First-principles data

Formula	Space group	System	Functional	Remark	Result	experiment
Cu3MnTe4	P-43m	-	r²SCAN	-	net magnetization 0.36 μ_B/atom	-
C8H4N2S2	P21/c	under 4.5 GPa	HSE06+D3	-	mean atomic volume 9.8 Å3/atom	C8H4N2S2 (P21/c) at ambient pressure: volume = 11.69 Å³/atom (153 K, diffraction)
ordered MgSe0.125Te0.875	Fmm2	-	HSE	-	computed band gap Eg 3.13 eV	-
Ni4Hf8As3P	Cm	(001)-plane biaxial strain: +0.75%	SevenNet-l3i5 (machine-learned potential)	-	mean atomic volume 17.2 Å3/atom	-
InB4P2As3	Imm2	-	PET-MAD-S 1.6 (machine-learned potential)	-	formation energy from the elements -0.07 eV atom⁻¹	-
PdFe5Pt2	Imm2	-	SevenNet-0 (machine-learned potential)	-	GH 43.62 GPa; Young's modulus E in the Hill approximation 122.3 GPa; νH 0.402; longitudinal wave speed cL in a polycrystal 4.758 km/s; shear sound speed (polycrystalline) 1.925 km/s; Debye temperature from elastic constants 271.4 K	-
PSF3	Pmn21	at 6 GPa	HSE06+D3	-	computed band gap Eg 6.15 eV	-
RhZnTe	F-43m	(110)-plane biaxial strain: +1.2%	vdW-DF2	-	mean atomic volume 22.3 Å3/atom	-
C18H10F2N2O4	P-1	under 2 GPa	vdW-DF3-opt1	-	mean atomic volume 8.8 Å3/atom	C18H10F2N2O4 (P-1) at ambient pressure: volume = 10.92 Å³/atom (293 K, diffraction)
Fe2RhRuP4	Pm	-	MACE-MPA-0 (machine-learned potential)	-	B0 189 GPa	-
Fe2NiSe4	C2/m	(001)-plane biaxial strain: -0.75%	r²SCAN	-	unit cell dimension a 12.86 Å; lattice constant b 3.479 Å; strain along the (001) plane normal 0.379 %	Fe2NiSe4 (C2/m): b = 3.54 Å (X-ray diffraction, on the paper's own axes)
Hf5InN4	C2/m	-	TM	-	computed band gap Eg 0.00 eV	-
FeMnNbHf	F-43m	-	LDA	-	mean atomic volume 13.8 Å3/atom	-
HfAl2ZnN4	I-42m	-	optPBE-vdW	-	CBM effective mass 0.56 m_0	-
ordered Sn0.3Ge0.4Si0.3	Imm2	(001)-plane biaxial strain: +0.75%	HSE	-	computed band gap Eg 0.65 eV	-
C3H6N8	P-1	under 1 GPa	rVV10	doubtful	CBM effective mass 4.32 m_0	-
calcium metavanadate	C2/m	-0.5% uniaxial deformation along [010]	r²SCAN	-	strain-induced change in total energy 0.200 meV per atom; stress along the uniaxial loading direction (positive for tension) -0.801 GPa	-
Ru2RhNiMg4Sb4	I222	-	r²SCAN	doubtful: it includes the strain energy of another functional's geometry	formation energy from the elements -0.41 eV atom⁻¹	-
Cr2HfTaC2N2	C2/m	-	GGA-PBEsol	-	mean atomic volume 9.9 Å3/atom	-
Pb2PdLa	Cmcm	same cell size and shape as LaPdSn2	HSE12+SOC	doubtful: the k-mesh, or the interpolation on it, may be too coarse	density of states N(E) averaged over approximately EF ± 0.2 eV 0.327 states/eV per atom	-
InScY6N8	P2/m	-1.6% uniaxial deformation along [100]	SCAN	-	computed lowest direct band-gap energy E_dir 0.877 eV	-
antiperovskite Sr3SnO	Pm-3m	-3% biaxial strain in the (001) plane	MACE-MPA-0 (machine-learned potential)	-	mean atomic volume 26.3 Å3/atom	-
C13H6Se12	P-1	on the lattice of C13H6S12	HSE06+D3(BJ)	doubtful	computed lowest direct band-gap energy E_dir 1.170 eV	-
Au3NiTi4	P4/mmm	-	GGA-PBEsol	-	density of states N(E) averaged over approximately EF ± 0.2 eV 1.258 states/eV per atom	-